beta-tin Ge | GFN1-xTB (tight binding) | electronic DOS in a window of about ±0.2 eV centered on the Fermi energy: 0.407 states/eV per atom | average electron speed at the Fermi level: 12.68 10⁵ m/s | total energy per atom referenced to the hexagonal diamond (lonsdaleite) phase: 451.8 meV atom⁻¹
orthorhombic PtFeGd (space group Imma), (001) plane strained biaxially by +1.2% | PBE | electronic DOS in a window of about ±0.2 eV centered on the Fermi energy: 0.866 states/eV per atom | spin polarization P close to the Fermi level: -49.68 % | maximum atom-resolved spin moment: 6.655 μ_B | strain energy: 2.917 meV atom⁻¹ | mean in-plane stress σ∥ (positive = tensile): 2.190 GPa
rhombohedral Mo₃W₂Nb₂ (space group R3m), at 5 GPa | PBEsol | electronic DOS in a window of about ±0.2 eV centered on the Fermi energy: 0.788 states/eV per atom
Fe5Co3Pt2 (space group P4/mmm), -2% biaxial strain in the (001) plane | PW91 | electronic DOS in a window of about ±0.2 eV centered on the Fermi energy: 0.706 states/eV per atom | spin polarization P close to the Fermi level: -54.67 % | maximum atom-resolved spin moment: 2.978 μ_B
cubic SnNi₃ (space group Fm-3m) | PW91 | electronic DOS in a window of about ±0.2 eV centered on the Fermi energy: 0.736 states/eV per atom | average electron speed at the Fermi level: 4.503 10⁵ m/s
orthorhombic Al₄NiPt₂Co (space group Amm2), (001) plane strained biaxially by +1.5% | PBE | electronic DOS in a window of about ±0.2 eV centered on the Fermi energy: 0.503 states/eV per atom
rhombohedral In₅AsSb₄ (space group R3m) | PBE (remark: doubtful) | electronic DOS in a window of about ±0.2 eV centered on the Fermi energy: 0.038 states/eV per atom
cubic Cr₂SrBaO₆ (space group Fm-3m) | PBE | electronic DOS in a window of about ±0.2 eV centered on the Fermi energy: 0.735 states/eV per atom | maximum atom-resolved spin moment: 1.406 μ_B
hcp Ni (space group P6₃/mmc) | LDA | electronic DOS in a window of about ±0.2 eV centered on the Fermi energy: 1.898 states/eV per atom | spin polarization P close to the Fermi level: -82.41 % | maximum atom-resolved spin moment: 0.658 μ_B | ΔE vs. FCC: 28.16 meV atom⁻¹; vs experiment: Ni (Fm-3m): ordered moment 0.6 μB (for Ni, reduced to saturation at 0 K)
Ge2Si3C3Sn2 (space group R3m) | LDA | electronic DOS in a window of about ±0.2 eV centered on the Fermi energy: 0.157 states/eV per atom
cubic Co₂Hf (space group Fd-3m), (001) plane strained biaxially by -1.5% | AM05 | electronic DOS in a window of about ±0.2 eV centered on the Fermi energy: 1.326 states/eV per atom | spin polarization P close to the Fermi level: 0.28 % | maximum atom-resolved spin moment: 0.219 μ_B
NbN (space group Fm-3m) | LDA (remark: doubtful) | electronic DOS in a window of about ±0.2 eV centered on the Fermi energy: 0.426 states/eV per atom
trigonal AlB₃N₂P₂ (space group P3m1), (0001) plane strained biaxially by -2.4% | r²SCAN+D3(BJ) | electronic DOS in a window of about ±0.2 eV centered on the Fermi energy: 0.160 states/eV per atom | mean in-plane stress σ∥ (positive = tensile): -16.06 GPa
tetragonal ZnLiH₂ (space group P4/mmm) | r2SCAN | electronic DOS in a window of about ±0.2 eV centered on the Fermi energy: 0.145 states/eV per atom
cubic GaMn₃N (space group Pm-3m), strained +1.8% in shear between [110] and [001] | LDA | electronic DOS in a window of about ±0.2 eV centered on the Fermi energy: 0.735 states/eV per atom | spin polarization P close to the Fermi level: -25.31 % | maximum atom-resolved spin moment: 1.016 μ_B; vs experiment: unstrained GaMn3N (cubic, Pm-3m): ordered moment 2.34 μB (for Mn, 4.2 K)
tetragonal Co₂MoVSi₂ (space group P-4m2), at 1.5 GPa | PBE (remark: doubtful) | electronic DOS in a window of about ±0.2 eV centered on the Fermi energy: 0.952 states/eV per atom
AgCsF₃ perovskite | optB88-vdW | electronic DOS in a window of about ±0.2 eV centered on the Fermi energy: 0.227 states/eV per atom
AuBiH4 (space group Cmmm), at 3 GPa | LDA (VWN) | electronic DOS in a window of about ±0.2 eV centered on the Fermi energy: 0.218 states/eV per atom
hexagonal Ru₅Lu (space group P6/mmm) | LDA (VWN) | electronic DOS in a window of about ±0.2 eV centered on the Fermi energy: 1.915 states/eV per atom | maximum atom-resolved spin moment: 0.000 μ_B
Cr2CoAl (space group F-43m) | PBE (remark: doubtful) | electronic DOS in a window of about ±0.2 eV centered on the Fermi energy: 0.837 states/eV per atom | average electron speed at the Fermi level: 1.633 10⁵ m/s
InHf₂C MAX phase | TPSS | electronic DOS in a window of about ±0.2 eV centered on the Fermi energy: 0.243 states/eV per atom
orthorhombic GaIn₃Se₄ (space group Cmmm), uniaxially strained by +1.5% along [001] | r²SCAN+rVV10 | electronic DOS in a window of about ±0.2 eV centered on the Fermi energy: 0.362 states/eV per atom
Ga₂SeTe₂, isolated sheet | PBEsol | electronic DOS in a window of about ±0.2 eV centered on the Fermi energy: 0.402 states/eV per atom
rhombohedral Co₃Fe₄ (space group R3), at 10 GPa | PBEsol | electronic DOS in a window of about ±0.2 eV centered on the Fermi energy: 1.583 states/eV per atom | spin polarization P close to the Fermi level: 6.93 % | maximum atom-resolved spin moment: 1.229 μ_B